Calculated properties

## VMn2AlO6 (R3)
r2SCAN results
remark: not the ground state
net magnetization: 1.0 μ_B/atom

## orthorhombic AlGa2Mn2 (#65)
r2SCAN results
net magnetization: 1.3 μ_B/atom

## cubic CMn3Sn (#221), biaxially strained by +1% in the (001) plane
PBEsol results
net magnetization: 0.7 μ_B/atom
experimental value: unstrained CMn3Sn (perovskite, Pm-3m): saturation moment per atom = 0.42 μB (ferromagnetic, per Mn atom)

## tetragonal Ba2O6RuSn (#123)
PBE results
net magnetization: 0.2 μ_B/atom

## FePt2 (I4/mmm)
MS2 results
net magnetization: 1.2 μ_B/atom

## cubic AuInSe8V4 (#216)
PBEsol results
net magnetization: 0.6 μ_B/atom

## hexagonal CoMg (#187)
SCAN results
net magnetization: 0.9 μ_B/atom

## cubic iron chromite (#227), biaxially strained by -2% in the (001) plane
PBEsol results
net magnetization: 0.3 μ_B/atom
experimental value: unstrained FeCr2O4 (spinel, Fd-3m): saturation moment per atom = 0.11 μB

## L12 Fe3Pt, biaxially strained by +2% in the (001) plane
PBEsol results
net magnetization: 2.1 μ_B/atom
experimental value: unstrained Fe0.75Pt0.25 (Pm-3m): saturation moment per atom = 2.15 μB

## tetragonal Co6FePt7 (#123), at p = 10 GPa
optB88-vdW results
net magnetization: 1.2 μ_B/atom

## tetragonal Fe7Ni (#123), +4.5% [110]/[001] shear strain
PBE results
net magnetization: 2.2 μ_B/atom

## cubic CuO4Rh2 (#227), biaxially strained by -0.5% in the (001) plane
PBEsol results
net magnetization: 0.1 μ_B/atom

## Ru2PtNi (P4/mmm), on the lattice of Fe2PtNi
RPBE results
net magnetization: 0.0 μ_B/atom

## monoclinic IrO6Sr2V (#12)
r2SCAN results
net magnetization: 0.0 μ_B/atom

## CoRh2O4 (Fd-3m), -1% biaxial strain in the (001) plane
r2SCAN results
net magnetization: 0.0 μ_B/atom

## tetragonal CeCsO2 (#123), uniaxial [001] strain of +2%, laterally clamped
PBE results
net magnetization: 0.2 μ_B/atom

## hexagonal MnNa6Te4 (#186), AFM, alternating (0001) planes
SCAN results
net magnetization: 0.0 μ_B/atom

## Mn2CrAs2O9 (Iba2)
PBE+U results
net magnetization: 0.0 μ_B/atom

## tetragonal AlFeLa2O6 (#123)
r2SCAN results
net magnetization: 0.2 μ_B/atom

## trigonal Ge2Mn2O7Rb2 (#162)
PBE+U results
net magnetization: 0.0 μ_B/atom

## tetragonal CuN2RbSc (#115), under uniaxial strain of +3% in the [100] direction
PBE results
net magnetization: 0.1 μ_B/atom

## hexagonal nickel (#194)
r2SCAN results
net magnetization: 0.7 μ_B/atom
experimental value: Ni (Fm-3m): saturation moment per atom = 0.616 μB

## trigonal praseodymium(III) oxide (#164), uniaxial [0001] strain of +1%, laterally clamped
HSE06 results
net magnetization: 0.8 μ_B/atom

## cubic potassium hexabromorhenate (#225), biaxially strained by +2% in the (111) plane
HSE06@PBE results
remark: not the ground state
net magnetization: 0.3 μ_B/atom